Calculated properties

| formula | space group | system | functional | remark | result | expt. |
|---|---|---|---|---|---|---|
| Al₃Ru₂ | I4/mmm, tetragonal | Ag_{Ru} defect, 1-in-10 replacement | MACE-MPA-0 (machine-learned potential) | - | substitution energy 1.57 eV | - |
| GaNiV | P6̄m2, hexagonal | (112̄0) face, 6.1 Å thick film | MACE-MPA-0 (machine-learned potential) | - | surface energy 1.82 J/m2 | - |
| Cd₃Se₂Te₃Zn₂ | Imm2, orthorhombic | (100) face, 4.3 Å thick film | r2SCAN meta-GGA | - | ionization energy 5.48 eV | - |
| ZnO2 | Pa-3 | Nb substituting for Zn, 1 in 8 | r2SCANh | doubtful | calculated widest gap near the Fermi level 1.533 eV | ZnO2 (Pa-3): band gap 4.5 eV (nanostructure, optical measurement) |
| AlBAs2 | P1 | neutral Al-on-B antisite (site 1 of 3), 24-atom cell | r2SCAN meta-GGA | - | calculated widest gap near the Fermi level 0.948 eV; calculated gap between filled and empty levels 0.948 eV | - |
| Ca₃Ge₄Pt₂Rh₂ | C2/m, monoclinic | Sn_{Ge} defect (3-fold site), 1-in-12 replacement | MS-B86bl | doubtful: it includes the strain energy of another functional's geometry | substitution energy 0.42 eV | - |
| Co₄Ni₈Pt | C2/m, monoclinic | (100) face, 7.8 Å thick film | r2SCAN meta-GGA | - | density of states within about 0.2 eV of the Fermi level 0.938 states/eV per atom; spin polarisation near the Fermi level -72.40 %; largest spin moment on one atom 2.175 μB | - |
| NbTi₈ | I4/mmm, tetragonal | - | vdW-DF3-opt1 | doubtful: it includes the strain energy of another functional's geometry | energy of formation 0.08 eV/atom | - |
| Ag₄Al₅ | P1̄, triclinic | (100) face, 8.1 Å thick film | HSE12 | doubtful | density of states within about 0.2 eV of the Fermi level 0.301 states/eV per atom | - |
| ordered Hf₀.₇₅Ti₀.₂₅Te₂ | R3̄m, rhombohedral | - | MS-B86bl | doubtful: it includes the strain energy of another functional's geometry | energy of formation -0.79 eV/atom | - |
| C₂N₂NbZr₃ | R3̄m, rhombohedral | (112̄0) face, 4.8 Å thick film | BEEF-vdW | - | work function 3.48 eV | - |
| GdRuO4 | P21/c | - | SevenNet-l3i5 (machine-learned potential) | not the ground state | energy of formation -2.00 eV/atom | - |
| ordered Mg₀.₅Zn₀.₅Se | Pna2₁, orthorhombic | (010) face, 8.2 Å thick film | DFT (PBEsol) | - | electron affinity 3.62 eV | - |
| La₂Pd₂Sn | P4/mbm, tetragonal | - | r2SCAN+SOC | - | energy of formation -0.96 eV/atom | - |
| trinickel aluminide | Pmmn, orthorhombic | - | HSE12s | - | calculated band gap 0.00 eV | Ni3Al (Cu3Au type, Pm-3m): band gap 0 eV (a metal, no gap) |
| titanium(II) oxide | P6̄2m, hexagonal | Ta_{Ti} defect (6-fold site), 1-in-18 replacement | r2SCAN meta-GGA | - | density of states within about 0.4 eV of the Fermi level 0.357 states/eV per atom | - |
| Fe₃IrSc₂ | R3̄m, rhombohedral | Sc_{Fe}⁰ defect, 24-site supercell, all Δμ = 0 relative to the elemental phases | DFT (PBEsol) | - | defect formation energy 0.97 eV | - |
| CuIn₃La₃Rh₂ | P31m, trigonal | - | r2SCAN meta-GGA | - | density of states within about 0.4 eV of the Fermi level 0.633 states/eV per atom | - |
| Co₃La₈Pd | R3̄m, rhombohedral | - | WC | doubtful: it includes the strain energy of another functional's geometry | energy of formation -0.08 eV/atom | - |
| AlCoCu₄Ru₂ | R3m, rhombohedral | Pb_{Al} defect, 1-in-4 replacement | DFT (PBEsol) | - | density of states within about 0.4 eV of the Fermi level 0.795 states/eV per atom; spin polarisation near the Fermi level -14.84 %; net spin moment of the cell 9.116 μB; largest spin moment on one atom 1.615 μB | - |
| Hg₂S₄SeZn₃ | Cm, monoclinic | (010) face, 7.9 Å thick film | r2SCAN meta-GGA | - | calculated smallest direct gap 1.829 eV | - |
| GaGe₂Na₅ | P2₁/m, monoclinic | - | HSE06 hybrid DFT | doubtful: it includes the strain energy of another functional's geometry | energy of formation -0.14 eV/atom | - |
| Ba₃Ge₄ | Immm, orthorhombic | (010) face, 7.5 Å thick film | DFT (PBEsol) | - | density of states within about 0.2 eV of the Fermi level 0.692 states/eV per atom | - |
| CoNb₃Sb | P2₁/m, monoclinic | - | mBEEF | - | density of states within about 0.4 eV of the Fermi level 0.741 states/eV per atom | - |
| Hf₃NTi | Pm3̄m, cubic | - | WC | - | density of states within about 0.4 eV of the Fermi level 0.922 states/eV per atom | - |
| Cs₂PdSe₂ | Pbam, orthorhombic | - | HISS | - | elastic Debye temperature 147.2 K | - |
| LaPSY | R3m, rhombohedral | Yᵢ⁰ defect, 52-atom supercell | r2SCAN meta-GGA | - | density of states within about 0.4 eV of the Fermi level 0.383 states/eV per atom | - |
| Sc₂SiTe | R3̄m, rhombohedral | (101̄0) face, 6.8 Å thick film | HSE06 hybrid DFT | doubtful: it includes the strain energy of another functional's geometry | surface energy 1.01 J/m2 | - |
| Pd9Cu2Zn | P4/mmm | neutral Pd vacancy (site 1 of 4), 48-atom cell, from the pure elements | HSE06 hybrid DFT | doubtful: it includes the strain energy of another functional's geometry | defect formation energy 1.07 eV | - |
| HfZrIr6B | F-43m | - | mBEEF | - | volume 14.1 Å³/atom | - |
| AsCrSe | P2₁3, cubic | (001) face, 9.0 Å thick film | DFT (PBEsol) | - | electron affinity 4.68 eV | - |
| WNi4 | I4/m | (101) surface, 6.0 Å film | HISS | - | density of states within about 0.2 eV of the Fermi level 0.630 states/eV per atom | - |